Computed values

HSE06 run on MgRuGa (Cmcm) finished: θD^el = 387.6 K
PET-OMAD-S (machine-learned potential) run on SrCuGa (P6_3/mmc) finished: VRH shear modulus G = 15.03 GPa, Hill Young's modulus EH = 40.27 GPa, elastic tensor component C11 = 84.62 GPa, elastic tensor component C12 = 59.15 GPa, elastic tensor component C13 = 32.54 GPa, elastic tensor component C33 = 33.44 GPa
PET-OMat-S (machine-learned potential) run on Hg3Zn4Se7 (R3) finished: atomic volume = 26.4 A^3/atom
r²SCAN run on Zr2S (P6_3/mmc) finished: atomic volume = 20.4 A^3/atom
PBEsol run on RePt8 (I4/mmm) finished: lowest zone-centre optic mode frequency (negative when imaginary) = 83.75 1/cm
HSEsol run on MnAu4 (C2/m) (remark: not the ground state) finished: mean density of states in a window of roughly ±0.4 eV centred on EF = 0.260 states/eV per atom, largest atomic spin magnetic moment = 4.535 μB; vs measured: MnAu4 (I4/m): ordered moment = 4.15 μB (for Mn, ordered alloy)
M06-2X run on MgAg2GeSSe3 (Cm), constrained to the MgAg2SiSSe3 lattice finished: computed minimum direct band gap = 4.002 eV
PET-OMat-S (machine-learned potential) run on MoPt4 (I4/m), (001) plane strained biaxially by -0.5% finished: lowest zone-centre optic mode frequency (negative when imaginary) = 109.4 1/cm
PBEsol run on V5RuGe2 (P-4m2) finished: computed energy gap = 0.00 eV
CHGNet 0.3.0 (machine-learned potential) run on ScTa3 (P6_3/mmc) finished: atomic volume = 19.5 A^3/atom
PBEsol run on CsNa2As (Fm-3m) finished: elastic tensor component C44 = 0.72 GPa
PBEsol run on AgTi2As3 (P-4m2) finished: elastic tensor component C33 = 194.1 GPa, elastic tensor component C44 = 15.21 GPa, polycrystalline Poisson's ratio ν (Hill average) = 0.355
MACE-MPA-0 (machine-learned potential) run on ZnCdSn2P3As (P1), -1% biaxial strain in the (001) plane (remark: without LO-TO splitting) finished: maximum zone-center phonon frequency (no LO-TO splitting) = 315 1/cm
LDA run on HfSi (Cmcm) finished: formation energy from the elements = -0.90 eV atom⁻¹; vs measured: HfSi (Pnma): formation enthalpy = -142 kJ/mol (298 K)
r2SCAN+D3(BJ) run on SbSBr (P3m1) finished: D_calc = 4.609 g/cc, average nearest-neighbor distance ⟨dNN⟩ = 2.767 Å, cell length a = 3.933 Å, cell length c = 6.285 Å, mean Sb-site bond distance (CN = 3) = 2.657 Å; vs measured: SbSBr (Pnma): density = 4.94 g/cm³ (298 K, X-ray)
r²SCAN run on MgSc2Ti (P4/mmm) finished: atomic volume = 22.1 A^3/atom
PET-OMat-S+D3(BJ) (machine-learned potential) run on NaCd2AlS4 (I-42m) (remark: without LO-TO splitting) finished: maximum zone-center phonon frequency (no LO-TO splitting) = 447 1/cm
MS2 run on ordered Ga1.5Al1.5N2As (P3m1) (remark: doubtful: it includes the strain energy of another functional's geometry) finished: formation energy from the elements = -0.39 eV atom⁻¹
rMS-RPBEl run on CaZrSb (P4/nmm) finished: mean density of states in a window of roughly ±0.2 eV centred on EF = 0.327 states/eV per atom
PBEsol run on Cu6Al2B (Fm-3m) finished: atomic volume = 11.8 A^3/atom
HSE06 run on NaGaO2 (I-42d) finished: computed minimum direct band gap = 4.512 eV
PET-OMAD-S+D3(BJ) (machine-learned potential) run on ZnSb2Te (R3m) finished: atomic volume = 28.8 A^3/atom
PBEsol run on NaPd3B (P6/mmm) finished: atomic volume = 14.5 A^3/atom
HSE06 run on SrMgYWO6 (Cm), constrained to the CaMgYWO6 lattice finished: computed energy gap = 0.00 eV
RPA@r2SCAN run on V2MoRh (P4/mmm) finished: formation energy from the elements = -0.26 eV atom⁻¹
DD-r2SCANH run on 1T-SnSSe finished: computed energy gap = 1.78 eV; vs measured: SnSSe (alloy, P-3m1): band gap = 1.59 eV (nanostructure, diffuse reflectance)
PBEsol+DMFT run on Ti6N (P-31m) finished: largest paramagnetic-state d-shell local moment at long times = 0.117 μB, largest instantaneous d-shell magnetic moment = 1.635 μB, quasi-particle mass in units of the bare band mass = 1.240
SevenNet-0 (machine-learned potential) run on K2TiRuF6 (Fm-3m) (remark: without LO-TO splitting) finished: maximum zone-center phonon frequency (no LO-TO splitting) = 427 1/cm
PBEsol run on AlGa3N3As (Cm) finished: atomic volume = 13.6 A^3/atom
PBEsol run on Mg2PbSiPAs3 (P1) finished: me* = 0.31 m₀
r²SCAN run on Ga5PAs3Sb (R3m) (remark: without LO-TO splitting) finished: maximum zone-center phonon frequency (no LO-TO splitting) = 360 1/cm
rev-vdW-DF2 run on BaTiNb2O8 (P-3m1), +1.5% uniaxial strain parallel to [11-20] finished: E_strain = 0.892 meV/atom, uniaxial stress σ (positive in tension) = 1.149 GPa